First-principles data

At the PBEsol level, Al2PSb (R-3m) shows a DOS at E_F of 0.367 states/eV per atom. According to PBE, SnGe (P63/mmc) (at 4.5 GPa) has a DOS at E_F of 0.496 states/eV per atom. According to PBE, PbSc2NbO6 (R32, no. 155) has a DOS at E_F of 0.604 states/eV per atom. According to rSCAN, MoSi2 (Fm-3m, no. 225) has a DOS at E_F of 0.756 states/eV per atom and a ⟨v_F⟩ of 4.342 10⁵ m/s. According to LDA, SnReS2Se2 (P3m1) has a DOS at E_F of 0.519 states/eV per atom. According to PBE, Mn3Co3AsSbP (P-6, no. 174) (P = 2.5 GPa) has a DOS at E_F of 0.545 states/eV per atom, a DOS spin polarization near E_F of -61.05 % and a maximum site-projected spin moment of 2.864 Bohr magnetons. According to LDA, NbMnCoTl (F-43m, no. 216) (remark: not the ground state) has a DOS at E_F of 0.345 states/eV per atom, a ⟨v_F⟩ of 1.527 10⁵ m/s and a maximum site-projected spin moment of 0.000 Bohr magnetons. According to LDA (VWN), ordered TiSe0.5Te1.5 (P3m1, no. 156) has a DOS at E_F of 0.432 states/eV per atom. At the r²SCAN level, CsAu4Se3 (P4/mmm) shows a DOS at E_F of 0.361 states/eV per atom. At the LDA level, Mn2AsBr (P3m1, no. 156) (P = 1 GPa) shows a DOS at E_F of 0.625 states/eV per atom, a ⟨v_F⟩ of 1.739 10⁵ m/s and a maximum site-projected spin moment of 3.540 Bohr magnetons. According to optB88-vdW, monoclinic NbTe2 (C2/m, no. 12) (P = 6 GPa) has a DOS at E_F of 0.388 states/eV per atom. At the LDA level, Si2CGe (R3m) shows a DOS at E_F of 0.215 states/eV per atom and a ⟨v_F⟩ of 8.096 10⁵ m/s. At the PBEsol level, Al (P6/mmm, no. 191) shows a DOS at E_F of 0.448 states/eV per atom and a ΔE vs. FCC of 119.7 meV/atom. At the r²SCAN level, TaSiC2 (P6_3mc, no. 186) (P = 6 GPa) shows a DOS at E_F of 0.328 states/eV per atom. According to r2SCAN+rVV10, PtNiSi2 (Pmc2_1, no. 26) ([010] axis strained uniaxially by -1%) has a DOS at E_F of 0.217 states/eV per atom. At the PBEsol level, TiCoCu2 (P4mm, no. 99) (+1% (001) biaxial strain) shows a DOS at E_F of 0.469 states/eV per atom, a ⟨v_F⟩ of 3.429 10⁵ m/s, a strain energy per atom of 2.091 meV/atom and an average in-plane stress (tensile positive) of 2.963 GPa. According to r²SCAN, face-centered cubic Co has a DOS at E_F of 0.619 states/eV per atom, a ⟨v_F⟩ of 5.600 10⁵ m/s, a DOS spin polarization near E_F of -58.74 %, a Hill shear modulus of 105.7 GPa, a modulus of elasticity (Hill average) of 271.4 GPa and a C11 of 282.3 GPa. In the lab, it shows a Young's modulus of 199.7 GPa (β (fcc), 298 K) and a C11 of 225 GPa (298 K). In the lab, Co (P63/mmc) shows a shear modulus of 78 GPa. At the PBEsol level, Zn2AsI (P-6m2, no. 187) (P = 0.5 GPa) shows a DOS at E_F of 0.202 states/eV per atom and a ⟨v_F⟩ of 5.969 10⁵ m/s. According to LDA, Mo2IrCu (Pmm2, no. 25) (P = 2 GPa) has a DOS at E_F of 0.666 states/eV per atom and a ⟨v_F⟩ of 4.117 10⁵ m/s. At the PBE+D3(BJ) level, Ba2CuTe3 (P-6) (at 6 GPa) (remark: doubtful) shows a DOS at E_F of 0.263 states/eV per atom. At the LDA level, Pb2ZrTaO6 (Fm-3m, no. 225) shows a DOS at E_F of 0.418 states/eV per atom. At the AM05 level, Co2Cu2InAl (P-6m2, no. 187) shows a DOS at E_F of 0.626 states/eV per atom, a DOS spin polarization near E_F of -28.48 % and a maximum site-projected spin moment of 1.024 Bohr magnetons. According to PBE, In2ScTiO6 (I4/m) has a DOS at E_F of 0.247 states/eV per atom. According to vdW-DF-cx, BaMnPbBi (Imm2, no. 44) has a DOS at E_F of 0.667 states/eV per atom and a maximum site-projected spin moment of 3.947 Bohr magnetons. According to rVV10, VSiC2 (P-4m2, no. 115) has a DOS at E_F of 0.611 states/eV per atom, a ⟨v_F⟩ of 2.745 10⁵ m/s and a maximum site-projected spin moment of 0.574 Bohr magnetons. According to WC, MnBN2 (P-6m2, no. 187) has a DOS at E_F of 0.169 states/eV per atom and a ⟨v_F⟩ of 0.809 10⁵ m/s. At the PBEsol level, YInN2 (P4/mmm) (-1% biaxial strain in the (001) plane) shows a DOS at E_F of 0.014 states/eV per atom, a strain energy per atom of 3.059 meV/atom and an average in-plane stress (tensile positive) of -3.580 GPa. According to MS2, Hf3Co3Ge2Si (P-62m, no. 189) has a DOS at E_F of 0.497 states/eV per atom and a DOS spin polarization near E_F of -45.09 %. According to PBEsol, Pb2NbZrO6 (P4/mmm, no. 123) has a DOS at E_F of 0.394 states/eV per atom. According to PBEsol, Ag5As (R32, no. 155) (+1.6% (0001) biaxial strain) has a DOS at E_F of 0.204 states/eV per atom, a strain energy per atom of 3.401 meV/atom and an average in-plane stress (tensile positive) of 2.067 GPa. At the r2SCAN+rVV10 level, SrZr3O6 (P4/mmm, no. 123) shows a DOS at E_F of 0.557 states/eV per atom. At the PBE level, BaSrRu2O6 (Amm2, no. 38) (remark: doubtful) shows a DOS at E_F of 0.642 states/eV per atom, a DOS spin polarization near E_F of -11.65 % and a maximum site-projected spin moment of 0.254 Bohr magnetons.